crystal & space group & theory & result & observed \\
\hline
KCu2Mg2V3O12 & C2/c & DFT-r2SCAN & band gap pressure coefficient -27.3 meV/GPa; computed band-gap deformation potential dE_g/d ln V 2.63 eV; computed V(∂E_g^dir/∂V) 2.58 eV; logarithmic volume derivative of the magnetic moment 0.05; bulk modulus B 96.2 GPa & - \\
ordered MoTe0.5Se1.5 & P-6m2 & r²SCAN+rVV10 & band gap pressure coefficient 20.4 meV/GPa; computed band-gap deformation potential dE_g/d ln V -0.77 eV; computed V(∂E_g^dir/∂V) -1.95 eV; bulk modulus B 37.5 GPa & - \\
iodide sodalite (Na4Al3Si3O12I) & - & DFT-r2SCAN & band gap pressure coefficient 84.4 meV/GPa; computed band-gap deformation potential dE_g/d ln V -5.15 eV; computed V(∂E_g^dir/∂V) -5.15 eV; bulk modulus B 61.0 GPa & - \\
C9H10AgNO3 & P21 & r²SCAN+rVV10 & band gap pressure coefficient -222 meV/GPa; computed band-gap deformation potential dE_g/d ln V 3.33 eV; computed V(∂E_g^dir/∂V) 2.53 eV; bulk modulus B 15.0 GPa & - \\
NaCdPO4 (sodium cadmium phosphate) & Pnma & DFT-r2SCAN & band gap pressure coefficient 59.3 meV/GPa; computed band-gap deformation potential dE_g/d ln V -5.18 eV; computed V(∂E_g^dir/∂V) -5.18 eV; bulk modulus B 87.4 GPa & - \\
C26H32N2NiO2S4 & P-1 & r²SCAN+rVV10 & band gap pressure coefficient -15.7 meV/GPa; computed band-gap deformation potential dE_g/d ln V 0.17 eV; computed V(∂E_g^dir/∂V) 0.14 eV; bulk modulus B 10.6 GPa & - \\
Ca3Ge2As4 & P21/c & DFT-r2SCAN & band gap pressure coefficient -44.5 meV/GPa; computed band-gap deformation potential dE_g/d ln V 2.27 eV; computed V(∂E_g^dir/∂V) 2.13 eV; bulk modulus B 51.0 GPa & - \\
PtSnO4 & Cmmm & DFT-r2SCAN & band gap pressure coefficient 31.5 meV/GPa; computed band-gap deformation potential dE_g/d ln V -7.16 eV; computed V(∂E_g^dir/∂V) -7.16 eV; bulk modulus B 227 GPa & - \\
AsSF & P21/m & r²SCAN+rVV10 & band gap pressure coefficient -195 meV/GPa; computed band-gap deformation potential dE_g/d ln V 2.71 eV; computed V(∂E_g^dir/∂V) 2.06 eV; bulk modulus B 13.9 GPa & - \\
Sr3AlHO4 & I4/mcm & DFT-r2SCAN & band gap pressure coefficient 37.1 meV/GPa; computed band-gap deformation potential dE_g/d ln V -3.40 eV; computed V(∂E_g^dir/∂V) -3.40 eV; bulk modulus B 91.7 GPa & - \\
monoclinic cadmium(II) hydroxide & - & DFT-r2SCAN & band gap pressure coefficient 19.6 meV/GPa; computed band-gap deformation potential dE_g/d ln V -1.24 eV; computed V(∂E_g^dir/∂V) -0.67 eV; bulk modulus B 63.4 GPa & Cd(OH)2 (P-3m1): bulk modulus = 37.6 GPa (powder, 300 K, X-ray diffraction in a diamond anvil cell) \\
Tl3Cd2I7 & Pbam & r²SCAN+rVV10 & band gap pressure coefficient -141 meV/GPa; computed band-gap deformation potential dE_g/d ln V 2.40 eV; computed V(∂E_g^dir/∂V) 1.34 eV; bulk modulus B 17.0 GPa & - \\
C13H9ClOS & P21 & r²SCAN+rVV10 & band gap pressure coefficient -150 meV/GPa; computed band-gap deformation potential dE_g/d ln V 1.70 eV; computed V(∂E_g^dir/∂V) 0.76 eV; bulk modulus B 11.3 GPa & - \\
ordered Ba0.5Sr0.25Ca0.25S & P2/m & r²SCAN+rVV10 & band gap pressure coefficient -39.6 meV/GPa; computed band-gap deformation potential dE_g/d ln V 2.04 eV; computed V(∂E_g^dir/∂V) 2.00 eV; bulk modulus B 51.5 GPa & - \\
Ag2HgSiS4 & Pmn21 & DFT-r2SCAN & band gap pressure coefficient 33.3 meV/GPa; computed band-gap deformation potential dE_g/d ln V -1.99 eV; computed V(∂E_g^dir/∂V) -1.99 eV; bulk modulus B 59.8 GPa & - \\
Na2C3O2 & C2/c & DFT-r2SCAN & band gap pressure coefficient -24.1 meV/GPa; computed band-gap deformation potential dE_g/d ln V 0.84 eV; computed V(∂E_g^dir/∂V) 0.69 eV; bulk modulus B 34.9 GPa & - \\
BaMnSi2S6 & C2/c & DFT-r2SCAN & band gap pressure coefficient -4.2 meV/GPa; computed band-gap deformation potential dE_g/d ln V 0.21 eV; computed V(∂E_g^dir/∂V) -0.01 eV; logarithmic volume derivative of the magnetic moment 0.09; bulk modulus B 49.7 GPa & - \\
SrV3O8 & C2/m & r²SCAN+U & band gap pressure coefficient -13.7 meV/GPa; computed band-gap deformation potential dE_g/d ln V 0.70 eV; computed V(∂E_g^dir/∂V) 0.64 eV; logarithmic volume derivative of the magnetic moment 0.13; bulk modulus B 51.3 GPa & - \\
Mn(SCN)2 (manganese thiocyanate) & C2/m & r²SCAN+rVV10 & band gap pressure coefficient -130 meV/GPa; computed band-gap deformation potential dE_g/d ln V 2.49 eV; computed V(∂E_g^dir/∂V) 2.25 eV; logarithmic volume derivative of the magnetic moment 0.05; bulk modulus B 19.2 GPa & - \\
SrIn2F6 & C2/c & DFT-r2SCAN & band gap pressure coefficient 51.7 meV/GPa; computed band-gap deformation potential dE_g/d ln V -0.62 eV; computed V(∂E_g^dir/∂V) -1.71 eV; bulk modulus B 12.1 GPa & - \\
SiS2 (silicon disulfide) & Pna21 & DFT-r2SCAN & band gap pressure coefficient -18.0 meV/GPa; computed band-gap deformation potential dE_g/d ln V 0.50 eV; computed V(∂E_g^dir/∂V) 0.76 eV; bulk modulus B 27.9 GPa & - \\
Na10YbSn12 & I-43m & DFT-r2SCAN & band gap pressure coefficient 17.2 meV/GPa; computed band-gap deformation potential dE_g/d ln V -0.41 eV; computed V(∂E_g^dir/∂V) -0.41 eV; bulk modulus B 23.8 GPa & - \\
CuVS2 & R3m & DFT-r2SCAN & band gap pressure coefficient 4.5 meV/GPa; computed band-gap deformation potential dE_g/d ln V -0.39 eV; computed V(∂E_g^dir/∂V) 0.32 eV; logarithmic volume derivative of the magnetic moment 3.47; bulk modulus B 87.5 GPa & - \\
HfMoO4 & I41/amd & r²SCAN+U & band gap pressure coefficient 2.7 meV/GPa; computed band-gap deformation potential dE_g/d ln V -0.75 eV; computed V(∂E_g^dir/∂V) -1.82 eV; logarithmic volume derivative of the magnetic moment 0.33; bulk modulus B 278 GPa & - \\
C14H7N4O12Rb & P-1 & r²SCAN+rVV10 & band gap pressure coefficient -8.4 meV/GPa; computed band-gap deformation potential dE_g/d ln V 0.12 eV; computed V(∂E_g^dir/∂V) 0.17 eV; bulk modulus B 13.8 GPa & - \\
ThAgAsO & P4/nmm & DFT-r2SCAN & band gap pressure coefficient -31.9 meV/GPa; computed band-gap deformation potential dE_g/d ln V 3.59 eV; computed V(∂E_g^dir/∂V) 2.28 eV; bulk modulus B 112 GPa & - \\
Li3NbO4 (lithium orthoniobate) & I4/mmm & DFT-r2SCAN & band gap pressure coefficient -3.0 meV/GPa; computed band-gap deformation potential dE_g/d ln V 0.30 eV; computed V(∂E_g^dir/∂V) -0.06 eV; bulk modulus B 100 GPa & - \\
Li8CoO6 & P63cm & r²SCAN+U & band gap pressure coefficient -8.0 meV/GPa; computed band-gap deformation potential dE_g/d ln V 0.64 eV; computed V(∂E_g^dir/∂V) 0.43 eV; logarithmic volume derivative of the magnetic moment 0.02; bulk modulus B 79.9 GPa & - \\
Y2Mo2O7 & I41/a & r²SCAN+U & band gap pressure coefficient -10.2 meV/GPa; computed band-gap deformation potential dE_g/d ln V 2.00 eV; computed V(∂E_g^dir/∂V) 1.22 eV; logarithmic volume derivative of the magnetic moment 0.15; bulk modulus B 195 GPa & - \\
MgZr(SO4)3 & R3c & DFT-r2SCAN & band gap pressure coefficient 3.4 meV/GPa; computed band-gap deformation potential dE_g/d ln V -0.14 eV; computed V(∂E_g^dir/∂V) 0.26 eV; bulk modulus B 41.8 GPa & - \\
BiCrO3 & Pnma & r²SCAN+U & band gap pressure coefficient 8.6 meV/GPa; computed band-gap deformation potential dE_g/d ln V -1.63 eV; computed V(∂E_g^dir/∂V) 1.22 eV; logarithmic volume derivative of the magnetic moment 0.25; bulk modulus B 191 GPa & - \\
Na4IrO4 & I4/m & DFT-r2SCAN & band gap pressure coefficient -17.7 meV/GPa; computed band-gap deformation potential dE_g/d ln V 0.92 eV; computed V(∂E_g^dir/∂V) 0.97 eV; logarithmic volume derivative of the magnetic moment 0.08; bulk modulus B 52.2 GPa & - \\